Calculated properties

When Ca3P2O8 (R-3m) is measured, the volume is 11.42 Å³/atom (diffraction). At the PBE+D3(BJ) level, gamma-Ca3P2O8 shows a cell volume per atom of 11.4 A^3/atom. Measurements on BeBr2 (Ibam) find a volume of 26.77 Å³/atom (diffraction). According to PBE+D3(BJ), orthorhombic BeBr2 (space group Ibam) has a cell volume per atom of 26.3 A^3/atom. According to SevenNet-0 (machine-learned potential), orthorhombic PdAuSn8 (space group C222) has a cell volume per atom of 25.6 A^3/atom. At the LDA level, Al3GaAs4 (space group P-43m) shows a cell volume per atom of 22.3 A^3/atom. Experiment gives LaNbO4 (C2/c) a volume of 13.95 Å³/atom (diffraction). According to PET-OMAD-S (machine-learned potential), t-LaNbO4 has a cell volume per atom of 14.2 A^3/atom. According to GGA-PBE, monoclinic GaAl5As2P4 (space group Pm) has a cell volume per atom of 21.7 A^3/atom. At the LDA level, orthorhombic CdZn2O3 (space group Cmc2_1) shows a cell volume per atom of 12.8 A^3/atom. At the PET-OMAD-S (machine-learned potential) level, monoclinic ordered Sn0.1Si0.4Ge0.5 (space group Cm) shows a cell volume per atom of 22.5 A^3/atom. In the lab, AgPt3 (Pm-3m) shows a volume of 14.83 Å³/atom (diffraction). At the GGA-PBEsol level, L1₂-ordered AgPt3 shows a cell volume per atom of 15.3 A^3/atom. According to GFN1-xTB (tight binding), triclinic ordered Hf0.125Zr0.125Ti0.75O2 (space group P1) has a cell volume per atom of 11.0 A^3/atom. At the PET-OMat-S+D3(BJ) (machine-learned potential) level, In2PBr (space group Pmn21) shows a cell volume per atom of 28.9 A^3/atom. According to PBE+D3(BJ), hexagonal MoPI (space group P6_3mc) has a cell volume per atom of 19.9 A^3/atom. At the LDA level, tetragonal CaFeCoP2 (space group I-4m2) shows a cell volume per atom of 13.3 A^3/atom. At the MACE-MPA-0 (machine-learned potential) level, Ge3SnSi2N8 (space group Pm) shows a cell volume per atom of 12.6 A^3/atom. At the SevenNet-0 (machine-learned potential) level, hexagonal LiBaBi (space group P-6m2) shows a cell volume per atom of 34.3 A^3/atom. At the MACE-MPA-0 (machine-learned potential) level, Al4SbAs3 (space group P-43m) shows a cell volume per atom of 24.7 A^3/atom. In experiments on ZnTe (F-43m), the volume is 28.22 Å³/atom (diffraction). At the GGA-PBEsol level, hexagonal ZnTe (space group P6_3mc) shows a cell volume per atom of 27.7 A^3/atom. At the GGA-PBE level, tetragonal ordered Rb0.5K0.5Br (space group P4/mmm) shows a cell volume per atom of 34.9 A^3/atom. According to PET-MAD-S 1.6 (machine-learned potential), YGa2AlN4 (space group P3m1) has a cell volume per atom of 12.7 A^3/atom. According to GGA-PBE, tetragonal ordered K0.75Na0.25CuMoN2 (space group I-4m2) has a cell volume per atom of 16.5 A^3/atom. As measured, AlAs (F-43m) has a volume of 22.67 Å³/atom (diffraction). According to PET-MAD-S 1.6+D3(BJ) (machine-learned potential), AlAs has a cell volume per atom of 22.6 A^3/atom. According to GGA-PBE, monoclinic SnSiGe (space group Cm) has a cell volume per atom of 26.3 A^3/atom. At the PBE+D3(BJ) level, orthorhombic CeLaTe6 (space group Amm2) shows a cell volume per atom of 30.3 A^3/atom. According to GGA-PBEsol, monoclinic ordered Ta0.5Nb0.5Ru (space group P2/m) has a cell volume per atom of 15.5 A^3/atom. According to GGA-PBEsol, trigonal CdMnTe2 (space group P3m1) (remark: not the ground state) has a cell volume per atom of 32.3 A^3/atom. At the GGA-PBE level, tetragonal LiAgSnSb2 (space group P-4m2) shows a cell volume per atom of 28.5 A^3/atom. According to GGA-PBEsol, cubic CoNi3Al4 (space group Im-3m) has a cell volume per atom of 11.6 A^3/atom. Measurements on ZnSe (F-43m) find a volume of 22.76 Å³/atom (diffraction). According to PET-OMat-S (machine-learned potential), cubic ZnSe (space group Fm-3m) has a cell volume per atom of 19.5 A^3/atom. Measurements on PdCu (Pm-3m) find a volume of 13.34 Å³/atom (diffraction). According to LDA, B2 PdCu has a cell volume per atom of 12.5 A^3/atom. At the GGA-PBEsol level, monoclinic ordered Mg0.5Cd0.5Te0.25Se0.75 (space group C2) shows a cell volume per atom of 28.7 A^3/atom. At the PET-MAD-S 1.6 (machine-learned potential) level, cubic ordered ZnSe0.75S0.25 (space group P-43m) shows a cell volume per atom of 21.9 A^3/atom. At the GGA-PBEsol level, trigonal ordered Ga0.5Al0.5N (space group P3m1) shows a cell volume per atom of 10.9 A^3/atom.